NaYSe2 [R-3m, rhombohedral] was studied in GGA-PBE, where its frequency of the lowest Γ-point optical mode (negative values denote imaginary frequencies) equals 113.0 1/cm.

Mg4SnSiO8 [C2/m, monoclinic] was studied in MACE-MPA-0 (machine-learned potential), where its frequency of the lowest Γ-point optical mode (negative values denote imaginary frequencies) equals 136.5 1/cm.

ZrTi3Si2Ge2 [Pm, monoclinic] was studied in MACE-MPA-0 (machine-learned potential), where its frequency of the lowest Γ-point optical mode (negative values denote imaginary frequencies) equals 124.7 1/cm.

Within GGA-PBE, CuAu-ordered Ga0.5Al0.5N [P-4m2, tetragonal] ((001)-plane biaxial strain: -2%) is found to have a frequency of the lowest Γ-point optical mode (negative values denote imaginary frequencies) of 244.4 1/cm.

Ge2CO2 [I-4m2, tetragonal] ((001)-plane biaxial strain: +0.5%) was studied in PBE+D3(BJ), where its frequency of the lowest Γ-point optical mode (negative values denote imaginary frequencies) equals 163.0 1/cm and its mean electronic dielectric constant ε∞ equals 5.099.

Within GGA-PBE, YHF [F-43m] (at 8 GPa) is found to have a frequency of the lowest Γ-point optical mode (negative values denote imaginary frequencies) of 332.1 1/cm.

ZrWN [P3m1, trigonal] was studied in GGA-PBE, where its frequency of the lowest Γ-point optical mode (negative values denote imaginary frequencies) equals 127.7 1/cm.

InGaAlP3 [Imm2, orthorhombic] was studied in PET-OMat-S (machine-learned potential), where its frequency of the lowest Γ-point optical mode (negative values denote imaginary frequencies) equals 75.25 1/cm.

Within vdW-DF2, PbTiI6 [R3, rhombohedral] is found to have a frequency of the lowest Γ-point optical mode (negative values denote imaginary frequencies) of 28.11 1/cm.

Within AM05, GeS [R3m, rhombohedral] is found to have a frequency of the lowest Γ-point optical mode (negative values denote imaginary frequencies) of 103.3 1/cm.

InGa2As3 [Imm2, orthorhombic] was studied in r²SCAN, where its frequency of the lowest Γ-point optical mode (negative values denote imaginary frequencies) equals 63.38 1/cm.

rock-salt TaC [Fm-3m, cubic] ((001)-plane biaxial strain: -2.4%) was studied in PET-OMAD-S (machine-learned potential), where its frequency of the lowest Γ-point optical mode (negative values denote imaginary frequencies) equals 517.4 1/cm.

Li2AuGa [F-43m, cubic] was studied in GGA-PBEsol, where its frequency of the lowest Γ-point optical mode (negative values denote imaginary frequencies) equals 134.9 1/cm.

Within r²SCAN, SnPbGe2 [Pmm2, orthorhombic] is found to have a frequency of the lowest Γ-point optical mode (negative values denote imaginary frequencies) of 35.65 1/cm.

TlAlPAs [R3m, rhombohedral] was studied in PET-OMat-S (machine-learned potential), where its frequency of the lowest Γ-point optical mode (negative values denote imaginary frequencies) equals 52.46 1/cm.

Within CHGNet 0.3.0 (machine-learned potential), Cs2PtAuF6 [Fm-3m, cubic] is found to have a frequency of the lowest Γ-point optical mode (negative values denote imaginary frequencies) of -53.59 1/cm.

Within GGA-PBEsol, YGa2 [P6/mmm, hexagonal] (under uniaxial strain of -1.5% in the [0001] direction) (remark: doubtful: two programs disagree under PBEsol) is found to have a frequency of the lowest Γ-point optical mode (negative values denote imaginary frequencies) of 43.97 1/cm.

WRe [Cmmm, orthorhombic] ((100)-plane biaxial strain: +1%) was studied in GGA-PBE, where its frequency of the lowest Γ-point optical mode (negative values denote imaginary frequencies) equals 89.60 1/cm.

Within r²SCAN, a two-dimensional (2D) nanosheet of PtTe is found to have a frequency of the lowest Γ-point optical mode (negative values denote imaginary frequencies) of 86.80 1/cm.

RuMoS5 [I4mm, tetragonal] was studied in PET-OMat-S (machine-learned potential), where its frequency of the lowest Γ-point optical mode (negative values denote imaginary frequencies) equals -137.9 1/cm.

Measurements on AlPO4 (P3121) find an electronic permittivity of 2.35 (along c, optical value quoted from Weber's handbook) and a refractive index of 1.524 (berlinite, mean of ordinary and extraordinary indices, wavelength not clearly stated). α-AlPO4 was studied in DFT-LDA, where its frequency of the lowest Γ-point optical mode (negative values denote imaginary frequencies) equals 46.50 1/cm, its mean electronic dielectric constant ε∞ equals 2.468, its static refractive index n(0) averaged over directions equals 1.571 and its optical birefringence (extraordinary minus ordinary) equals 0.010.

ZrPtSi [Pnma, orthorhombic] ((001)-plane biaxial strain: -3%) was studied in GGA-PBEsol, where its frequency of the lowest Γ-point optical mode (negative values denote imaginary frequencies) equals 92.24 1/cm.

Ba2ZrTiO6 [Fm-3m, cubic] was studied in DFT-LDA, where its frequency of the lowest Γ-point optical mode (negative values denote imaginary frequencies) equals 124.0 1/cm, its mean electronic dielectric constant ε∞ equals 5.687, its static refractive index n(0) averaged over directions equals 2.385 and its optical birefringence (extraordinary minus ordinary) equals 0.000.

Within rigid-ion Morse (force field), Ba2CaTi3O9 [Cmmm, orthorhombic] is found to have a frequency of the lowest Γ-point optical mode (negative values denote imaginary frequencies) of 82.32 1/cm.